Simulation summary

| Crystal | Symmetry | System | Theory | Remark | Result | experiment |
|---|---|---|---|---|---|---|
| BaZnHgGa2 | Imm2 | - | r²SCAN | - | Debye temperature from elastic constants 222.8 K | - |
| tetragonal Ag2LaYS4 | I-4m2 | - | PET-MAD-S 1.6 (machine-learned potential) | without LO-TO splitting | highest phonon wavenumber at q = 0 (without LO–TO splitting) 295 cm^-1 | - |
| tetragonal Sr2Pd4Si3 | I-4m2 | - | r²SCAN | - | formation energy -0.70 eV atom⁻¹ | - |
| cubic Ta2MoFe | Fm-3m | - | HSE06 | - | formation energy 0.04 eV atom⁻¹ | - |
| tetragonal Hg2MgSTe2 | I-4m2 | (110) in-plane biaxial strain of -1% | GAM | - | V/N 34.0 Å³ per atom | - |
| rhombohedral In6WO12 | R-3 | (11-20) in-plane biaxial strain of -1.5% | PBEsol | - | V/N 12.2 Å³ per atom | unstrained In6WO12 (R-3): volume = 12.19 Å³/atom (diffraction) |
| orthorhombic NiCuAl2 | Cmme | cell parameters taken from IrCuAl2 | HSE06 | - | calculated band-gap energy 0.00 eV | - |
| hexagonal YLiO2 | P63/mmc | - | RPA@r2SCAN | - | formation energy -3.11 eV atom⁻¹ | - |
| Ta3NbN5 | Cm | - | PBEsol | - | electronic DOS in a window of about ±0.2 eV centered on the Fermi energy 0.181 states/eV per atom | - |
| NbV2Sn6 | C222 | - | PET-OMat-S (machine-learned potential) | without LO-TO splitting | highest phonon wavenumber at q = 0 (without LO–TO splitting) 204 cm^-1 | - |
| orthorhombic NbWAgCu | Pmm2 | - | HSEsol | - | electronic DOS in a window of about ±0.2 eV centered on the Fermi energy 0.506 states/eV per atom; mean Fermi velocity ⟨v_F⟩ 5.320 10⁵ m/s | - |
| tetragonal ScIrCo2 | P4/mmm | cell parameters taken from ScIrRh2 | LAK | - | magnetic moment per atom 0.90 μB/atom | - |
| fcc copper | - | under uniaxial strain of +1.5% in the [001] direction | PET-OMat-S (machine-learned potential) | - | strain energy per atom 0.638 meV atom⁻¹; tension-positive uniaxial stress 1.170 GPa | - |
| monoclinic TaTi2Se6 | C2/m | (001) in-plane biaxial strain of -1.2% | rVV10 | - | V/N 23.0 Å³ per atom | - |
| tetragonal MnFeHfGe2 | I-4m2 | - | HSE06 | - | magnetic moment per atom 1.18 μB/atom | - |
| cubic Rb3PoF | Pm-3m | - | mBEEF | - | hole eff. mass (directional harmonic avg.) 0.706 m_e | - |
| Fe2NiPd | P4/mmm | - | SCAN+rVV10 | - | electronic DOS in a window of about ±0.2 eV centered on the Fermi energy 0.592 states/eV per atom; spin polarization near the Fermi level -53.37 %; highest spin moment of any atom 3.039 μB | - |
| Mg2SnSe4 | I-42m | - | BLYP+D3(BJ) | - | V/N 27.1 Å³ per atom | - |
| monoclinic KFeSe2 | C2/c | ε_biax = +1.5% in the (001) plane, all other strains zero | HSE06 | doubtful: the k-points may have missed a band edge, or a crossing of bands | calculated band-gap energy 2.08 eV | - |
| Sr3Mg2Ag2As4 | P-3m1 | - | WC | doubtful: it includes the strain energy of another functional's geometry | formation energy -0.94 eV atom⁻¹ | - |
| Ti3NbW2Ag2 | Pmm2 | at 3 GPa | r2SCAN+D3(BJ) | - | V/N 16.1 Å³ per atom | - |
| Ni8Ag | I4/mmm | - | MACE-MPA-0 (machine-learned potential) | without LO-TO splitting | highest phonon wavenumber at q = 0 (without LO–TO splitting) 249 cm^-1 | - |
| monoclinic PdV2Te6 | C2/m | - | r2SCAN+D3(BJ) | - | calculated band-gap energy 0.00 eV | - |
| tetragonal Sr2Pt3AuGa4 | P-4m2 | - | HSE06 | - | electronic DOS in a window of about ±0.2 eV centered on the Fermi energy 0.379 states/eV per atom | - |